DFT results

Formula	Space group	Case	Functional	Remark	Result	measured
Ti5In3	Cmmm	on the lattice of Ti5Mg3	LDA	-	density of electronic states g(E) within roughly 0.2 eV on either side of the Fermi level 1.142 states/eV per atom	-
PbTi4O9	C2, No. 5	-	HSE06	-	calculated smallest valence-to-conduction band gap at the same k-point 4.319 eV	-
In2Ga2Te3S	Cm	-	PBEsol	doubtful: the cells may differ in a second way, such as a distortion that only some of them made, so their differences needn't come from the stated change	energy relative to the ordered Fmm2 structure 0.517 meV atom⁻¹	-
L21 UNi2In	-	+2.4% isotropic strain within the (001) plane	PBEsol	-	average volume per atom 16.7 A^3/atom	-
Y2IrPd3	R-3m, No. 166	pressurized to 4 GPa	HISS	-	density of electronic states g(E) within roughly 0.2 eV on either side of the Fermi level 0.516 states/eV per atom	-
CsNbCl3	P63/mmc, No. 194	-	MACE-MPA-0 (machine-learned potential)	doubtful: it relaxed to a cell whose proportions differ from the given one's by over 8%	lowest zone-centre optic mode frequency (negative when imaginary) -150.0 cm^-1	-
YNiLi	Pmma	-	HISS	-	calculated electronic band gap 0.00 eV	-
TaSi2	Cmcm	-	PBEsol	-	average volume per atom 14.7 A^3/atom	TaSi2 (P6422): volume = 14.47 Å³/atom (diffraction)